Calculated properties

We ran B1WC on the neutral Seᵢ defect in triclinic In₅Ga₃Se₇S (space group #1) (calculated in a cell of 32 atoms) and found that its calculated widest gap near the Fermi level is 1.318 eV and its calculated gap between filled and empty levels is 1.318 eV.
When a neutral S vacancy (next to 3 Cd and 1 Mg) in Mg3Cd3S4Te2 (space group Pm) (24-atom cell) is calculated with HISS, the calculated widest gap near the Fermi level is 1.572 eV and the calculated gap between filled and empty levels is 1.572 eV.
When InGaAl6N8 (space group P3m1) is calculated with mBJ, the calculated widest gap near the Fermi level is 1.926 eV and the calculated gap between filled and empty levels is 1.926 eV.
When the neutral Va_{Pb} defect (next to 1 S, 2 Se and 2 Te) in monoclinic Pb₆S₄SeTe (space group #8) (calculated in a cell of 36 atoms) is calculated with DSH, the calculated widest gap near the Fermi level is 1.265 eV and the calculated gap between filled and empty levels is 1.265 eV.
When an atomically thin sheet of LaAt₃ is calculated with PBEsol, the calculated widest gap near the Fermi level is 1.714 eV and the calculated gap between filled and empty levels is 1.714 eV.
When trigonal LaPtSbO₆ (space group #149) is calculated with r2SCAN+D3(BJ), the calculated widest gap near the Fermi level is 2.840 eV and the calculated gap between filled and empty levels is 2.840 eV.
When the Te_{Po} defect in cubic Rb₂PoBr₆ (space group #225) (1/4 substitution) is calculated with DD-RSH-CAM, the calculated widest gap near the Fermi level is 3.898 eV and the calculated gap between filled and empty levels is 3.898 eV.
When SiO2 (amorphous, fused silica) is measured, the band gap is 8.9 eV. When monoclinic SiO₂ (space group #4) is calculated with HSE06, the calculated widest gap near the Fermi level is 7.402 eV and the calculated gap between filled and empty levels is 7.402 eV.
Experiment gives undoped ZnP2 (β, monoclinic) a band gap of 1.6 eV (single crystal, exciton series limit, exciton absorption series). When the Sn_{P} defect (site 1 of 2) in orthorhombic ZnP₂ (space group #33) (1/16 substitution) is calculated with r2SCAN+rVV10 (remark: doubtful), the calculated widest gap near the Fermi level is 0.692 eV.
Experiment gives B (phase not stated) a band gap of 1.55 eV (298 K). When alpha-rhombohedral B is calculated with LAK, the calculated widest gap near the Fermi level is 1.713 eV and the calculated gap between filled and empty levels is 1.713 eV.
When Zn8S3Se3Te2 (space group P3m1) is calculated with TM, the calculated widest gap near the Fermi level is 0.522 eV and the calculated gap between filled and empty levels is 0.522 eV.
We ran B3LYP on Ga3Al4P4As3 (space group R3m) and found that its calculated widest gap near the Fermi level is 2.464 eV and its calculated gap between filled and empty levels is 2.464 eV.
When layered hexagonal MgMoN₂ is calculated with DD-PBE0, the calculated widest gap near the Fermi level is 1.153 eV and the calculated gap between filled and empty levels is 1.153 eV.
We ran r2SCAN+D3(BJ) on the neutral Va_{Cl} defect in rhombohedral AlCl₃ (space group #148) (calculated in a cell of 32 atoms) and found that its calculated widest gap near the Fermi level is 2.946 eV and its calculated gap between filled and empty levels is 1.709 eV.
When the neutral Va_{Se} defect in monoclinic Sr₄GeSeI₂ (space group #10) (calculated in a cell of 32 atoms) is calculated with r2SCAN+D3(BJ)-ATM, the calculated widest gap near the Fermi level is 0.392 eV and the calculated gap between filled and empty levels is 0.392 eV.
In the lab, undoped CuSbS2 (Pnma) shows a band gap of 1.5 eV (approximate). When the Cr_{Cu} defect in chalcostibite CuSbS₂ (1/8 substitution) is calculated with r2SCANh, the calculated widest gap near the Fermi level is 0.797 eV, the calculated gap between filled and empty levels is 0.797 eV, the net spin moment of the cell is 5 μB and the largest spin moment on one atom is 3.820 μB.
We ran HSE06 on the Hf_{La} defect in tetragonal SrLa₂S₂F₄ (space group #139) (1/10 substitution) and found that its calculated widest gap near the Fermi level is 2.481 eV and its calculated gap between filled and empty levels is 0.000 eV.
Measurements on undoped ZnTe (F-43m) find a band gap of 2.3 eV (bulk). We ran HSE06+D3(BJ) on a neutral H interstitial in ZnTe (space group P-3m1) (36-atom cell) and found that its calculated widest gap near the Fermi level is 1.698 eV and its calculated gap between filled and empty levels is 0.000 eV.
We ran r2SCAN0 on monoclinic ordered InTe₀.₂₅S₀.₇₅ (space group #6) and found that its calculated widest gap near the Fermi level is 2.810 eV and its calculated gap between filled and empty levels is 2.810 eV.
When vanadium incorporated on the tin sublattice in monoclinic SnPtO₄ (space group #10) (1/4 substitution) is calculated with HSE06 (remark: doubtful: a hybrid seldom loses a moment, so this one has probably kept a false state from its start), the calculated widest gap near the Fermi level is 0.630 eV, the calculated gap between filled and empty levels is 0.000 eV, the net spin moment of the cell is 0.000 μB and the largest spin moment on one atom is 0.000 μB.
Experiment gives undoped Cu2O (cuprite, Pn-3m) a band gap of 2.17 eV. When the Na_{Cu} defect in cuprite (Cu₂O) (1/16 substitution) is calculated with DD-RSH-CAM, the calculated widest gap near the Fermi level is 2.341 eV and the calculated gap between filled and empty levels is 2.341 eV.
When undoped YNbO4 (C2/c) is measured, the band gap is 4.1 eV (powder, absorption edge and luminescence excitation). We ran optPBE-vdW on the Li_{Nb} defect in fergusonite YNbO₄ (space group #15) (1/8 substitution) and found that its calculated widest gap near the Fermi level is 2.838 eV and its calculated gap between filled and empty levels is 0.546 eV.
We ran TPSS on monoclinic ordered Sc₀.₅Al₀.₅N (space group #12) and found that its calculated widest gap near the Fermi level is 0.825 eV and its calculated gap between filled and empty levels is 0.825 eV.
When the Bi_{Sn} defect in orthorhombic La₂SnO₅ (space group #55) (1/4 substitution) is calculated with HSE06 (remark: doubtful: a hybrid seldom loses a moment, so this one has probably kept a false state from its start), the calculated widest gap near the Fermi level is 2.444 eV, the calculated gap between filled and empty levels is 0.000 eV, the net spin moment of the cell is 0.000 μB and the largest spin moment on one atom is 0.000 μB.